First-principles data

According to DFT (r2SCAN), BaMgMn4As4 (I-4m2) has a net magnetic moment μ of 0.0 μB per atom.
At the DFT (r2SCAN) level, magnesium tetraphosphide (MgP4) (P2_1/c, no. 14) shows a B_0 of 63 GPa.
According to DFT (r2SCAN), Ta9H7 (Imm2) has a volumetric mass density of 15.13 g cm⁻³, an E_coh of 5.70 eV per atom and a total density of states (TDOS) at E_F of 0.21 per eV per atom.
At the DFT (PBE) level, LaNb6S8 (R-3) shows a net magnetic moment μ of 0.0 μB per atom.
At the r²SCANh level, HgSO4 (C2/c) shows a cell volume per atom of 15 Å³/atom. Experiment gives HgSO4 (Pmn21) a volume of 12.59 Å³/atom (diffraction).
At the hybrid DFT (HSE06) level, Hg3S4Tl2 (C2/c, no. 15) shows a theoretical lowest direct bandgap of 2.56 eV.
According to DFT (r2SCAN), Fe6PtGa (Fm-3m) has a net magnetic moment μ of 2.1 μB per atom.
At the DFT (r2SCAN) level, Be4KO7Sb (P6_3mc, no. 186) shows a cell volume per atom of 9 Å³/atom.